With DFT (r2SCAN), we obtain for a neutral Ga-site vacancy in CaF2-type PtGa₂ (24-atom cell, Pt-rich) (remark: doubtful) a formation energy of 0.4 eV.
Calculations on a neutral O-site vacancy (next to 2 Ge and 1 Sn) in SnGe₂SiO₈ (No. 12) (36-atom cell) with DFT (PBE) yield a calculated widest gap near the Fermi level of 2.502 eV and a calculated gap between filled and empty levels of 2.502 eV.
Calculations on a neutral Te antisite on the Sn site (6-fold site) in Sn₂Ge₃Se₃Te₂ (No. 8) (30-atom cell, from the pure elements) with DFT (PBE) (remark: doubtful: it includes the strain energy of another functional's geometry) yield a formation energy of 1.7 eV.
With HSE06@PBE, we obtain for PbSn₂O₃(010) surface (No. 11) (5.9 Å film) a calculated smallest direct gap of 2.208 eV.
Calculations on GeSc2Te4 (I-4m2) with DFT (PBEsol) yield a formation energy of -0.8 eV/atom.
With SevenNet-l3i5 (machine-learned potential), we obtain for Mg₂Bi₃SbO₁₂ (No. 35) a transverse speed of sound in a polycrystal of 2.882 km/s and an elastic Debye temperature of 407.6 K.
Calculations on Cd3ZnSe2Te2 (Cm) with Stillinger-Weber (force field) (remark: without LO-TO splitting) yield a highest zone-center phonon of 296 cm-1.
Calculations on a (110)-cut slab of cobalt monoaluminide (CoAl) (about 8 Å thick, with Ge for the outermost Al) with DFT (PBEsol) yield a density of states within about 0.2 eV of the Fermi level of 0.627 states/eV per atom.
With DFT (LDA), we obtain for a two-dimensional (2D) nanosheet of NbSSe (No. 186) (2 layers) (remark: doubtful) a work function of 6.1 eV.
Calculations on LaMn₂Ge₂ (No. 139) with MACE-MPA-0 (machine-learned potential) yield a volume of 19 Å³/atom.
Calculations on ordered Al₀.₇₅Ga₀.₂₅Sb (No. 215) with DFT (PBEsol) yield a transverse speed of sound in a polycrystal of 2.542 km/s and an elastic Debye temperature of 273.6 K.
Calculations on a neutral Ta-site vacancy in TaNbN (No. 157) (27-atom cell, from the pure elements) with DFT (PBEsol) yield a formation energy of 3.0 eV.
With DFT (PBEsol), we obtain for HgZnS2 (P3m1) a volume of 22 Å³/atom.
With LAK, we obtain for wurtzite aluminum monophosphide(101̄0) surface (No. 186) (13.4 Å film) (remark: doubtful: it includes the strain energy of another functional's geometry) a surface energy of 1.0 J/m2.
Calculations on Pt₂Pd₂GeSi (No. 8) with DFT (PBEsol) yield a lattice constant a of 7.192 Å, a lattice constant b of 3.953 Å and a lattice constant c of 13.35 Å.
Calculations on Cd₂ZnSeTe₂ (No. 44) with DFT (LDA) yield an electron effective mass of 0.04 m_e.
Calculations on the (010) surface of CoNiSi2 (Pmn21) (5.2 Å film) with DFT (r2SCAN) yield a density of states within about 0.2 eV of the Fermi level of 0.927 states/eV per atom.
With DFT (PBE), we obtain for Mg₂SnGeO₆ (No. 146) a bulk modulus of 148 GPa.
With DFT (PBEsol), we obtain for Rb₄HCl₃(110) surface (No. 123) (16.1 Å film) an ionization potential of 3.9 eV.
With DFT (PBEsol), we obtain for a two-dimensional (2D) nanosheet of Ga₆Te₂SeS₃ (remark: doubtful) an ionization potential of 5.8 eV.
With PBE+D3(BJ), we obtain for Bi4S3Te3 (C2/m) a mean spacing of the layers of 10.12 Å.
Calculations on zincblende cadmium monosulfide (No. 216) with DFT (r2SCAN) yield a Poisson's ratio (Hill average) of 0.373, a longitudinal speed of sound in a polycrystal of 4.209 km/s, a transverse speed of sound in a polycrystal of 1.897 km/s and an elastic Debye temperature of 216.5 K. Measurements on CdS (P63mc) find a Poisson's ratio of 0.364 (isotropic average of measured elastic constants), a longitudinal speed of sound of 4.47 km/s and a transverse speed of sound of 1.8 km/s (300 K). Measurements on CdS (wurtzite, P63mc) find a Debye temperature of 219 K (0 K).
Calculations on a two-dimensional (2D) nanosheet of InGaSeTe (No. 8) (1 layer) with DFT (LDA) yield a cleavage energy of 0.2 J/m2.
With DFT (PBE), we obtain for Sb substituting for Se in Bi2O2Se (I4/mmm) (1 in 5) (remark: doubtful) a net spin moment of the cell of 0.996 μB and a largest spin moment on one atom of 0.182 μB.